Computed values

r2SCAN+rVV10 run on ZnFe2HfO6 (space group R3) finished: max. atomic spin moment ms = 3.796 μ_B
LDA+U run on calcite-type FeBO3 finished: max. atomic spin moment ms = 4.175 μ_B; vs expt.: ordered moment 4.7 μB (for Fe, 77 K)
LDA run on KLiMnO2 (space group C2/m) finished: max. atomic spin moment ms = 3.656 μ_B
mBJ run on K2MnS2 (space group Ibam) finished: max. atomic spin moment ms = 4.411 μ_B; vs expt.: ordered moment 2.279 μB (orthorhombic K2MnS2 type, single crystal, for Mn, 4 K, single-crystal neutron diffraction)
r²SCAN run on Hf2TiNbO8 (space group I-4m2) finished: max. atomic spin moment ms = 0.558 μ_B
HSE run on CdI2-type FeI2 finished: max. atomic spin moment ms = 3.571 μ_B; vs expt.: ordered moment 3.7 μB (for Fe)
rev-vdW-DF2 run on MnBi2Se2Te2 (space group R3m), 2D slab, 1 monolayer finished: max. atomic spin moment ms = 4.196 μ_B
PBE+U run on spinel Ni2GeO4 (remark: doubtful) finished: max. atomic spin moment ms = 1.786 μ_B; vs expt.: ordered moment 2.2 μB (spinel, for Ni, neutron diffraction)
PBE+D2 run on NbV2MoO6 (space group R3) (remark: doubtful) finished: max. atomic spin moment ms = 1.343 μ_B
revPBE run on Na2MnCl4 (space group Pbam), (010) surface, 18.1 Å film finished: max. atomic spin moment ms = 4.660 μ_B
LDA run on CrSiTe3 (space group R-3), 2D slab, 1 monolayer finished: max. atomic spin moment ms = 2.854 μ_B
GGA-PBEsol run on CoPtB (space group Fmmm) finished: max. atomic spin moment ms = 1.032 μ_B
GGA-PBE run on Y2TaNbO8 (space group C2), Ba_Y (site 2 of 2), site fraction 1/4 finished: max. atomic spin moment ms = 0.127 μ_B
GGA-PBEsol run on beta-SbO2, Ge_Sb (4-fold site), site fraction 1/12 (remark: doubtful) finished: max. atomic spin moment ms = 0.126 μ_B
GGA-PBE run on CoV2O6 (space group C2/m) finished: max. atomic spin moment ms = 2.406 μ_B; vs expt.: ordered moment 4.77 μB (for Co, including a large orbital part, at 4 K, by neutron diffraction, on a powder)
WC run on V2Cl2FBr3, 2D slab finished: max. atomic spin moment ms = 1.960 μ_B